orthorhombic ruthenium ditelluride, ε = +3.6% along [100], all other strain components zero / PET-MAD-S 1.6 (machine-learned potential) (remark: without LO-TO splitting) / top zone-centre optical mode: 212 cm^-1; vs experiment: unstrained RuTe2 (Pa-3): highest zone-centre phonon = 247 cm⁻¹ (single crystal, 80 K, far-infrared reflectance peak)
magnesium cadmium zinc oxide MgCdZn₂O₄ (P3m1), -3% strain applied along the [11̄00] axis / CHGNet 0.3.0 (machine-learned potential) / E_strained − E_unstrained: 2.843 meV per atom / uniaxial stress (tension positive): -2.097 GPa
Y-Co-Ni compound YCoNi₄ (Cmmm) / DFT (r2SCAN) / electronic density of states near the Fermi level (within about 0.2 eV): 0.687 states/eV per atom / spin polarization around the Fermi energy: -56.05 % / largest local spin magnetic moment μ_spin: 1.822 μ_B
vanadium tungsten silicide VW₂Si₆ (C2/m) / DFT (PBEsol) / mean atomic volume: 13 Å³/atom
HfSi₃O₈ (P4̄m2) / DFT (r2SCAN) / mean atomic volume: 20 Å³/atom
Be (P63/mmc), at 12 GPa / DFT (PBEsol) / lowest ω_opt(Γ) (< 0 if imaginary): 505.3 cm^-1
tin silicide SnSi₉ (I4̄) / SevenNet-0 (machine-learned potential) / Voigt–Reuss–Hill shear modulus: 38.71 GPa / Hill-averaged Young's modulus: 99.84 GPa / elastic tensor component C11: 125.5 GPa / elastic tensor component C12: 53.27 GPa / elastic tensor component C13: 58.33 GPa / elastic tensor component C33: 120.5 GPa
cubic aluminum nitride (F4̄3m), ε_biax = +2.25% in the (111) plane, all other strains zero / GW (G₀W₀@PBEsol) / calculated smallest direct gap: 5.182 eV; vs experiment: AlN (F-43m): smallest direct gap = 5.93 eV (film, spectroscopic ellipsometry)
TaSnS₂Se₂ (P3m1) / rev-vdW-DF2 / electronic density of states near the Fermi level (within about 0.2 eV): 0.359 states/eV per atom
vanadium tin selenide VSnSe₄, two-dimensional crystal, uniaxial ε = -2% along the shortest lattice translation / DFT (PBEsol) / magnetic moment: 0.0 μB/atom
palmierite-type Sr₃P₂O₈, ε = +2% along [112̄0], all other strain components zero / DFT (r2SCAN) / m_h* (harmonic average over directions): 2.166 m₀ / E_strained − E_unstrained: 2.042 meV per atom / uniaxial stress (tension positive): 2.895 GPa
lithium lead arsenide LiPbAs (P4₂/mmc) / DFT (r2SCAN) / formation energy per atom: -0.3 eV/atom
Gd2RhGa8 (P4/mmm) / PBE+U / lattice constant a: 4.341 Å / unit-cell parameter c: 11.24 Å
Sn₂SSe (Amm2) / DFT (LDA) / mean atomic volume: 24 Å³/atom
Cd₂SeTe (P3m1), under biaxial strain of +3% in the (0001) plane / DFT (PBE) / strain component in the direction normal to (0001): -2.250 %
Ga2TeSe (R3m) / PBE+D3(BJ) / calculated smallest direct gap: 0.381 eV; vs experiment: GaTe0.5Se0.5 (alloy, monoclinic, C2/m): band gap = 1.8 eV (nanostructure, photoluminescence)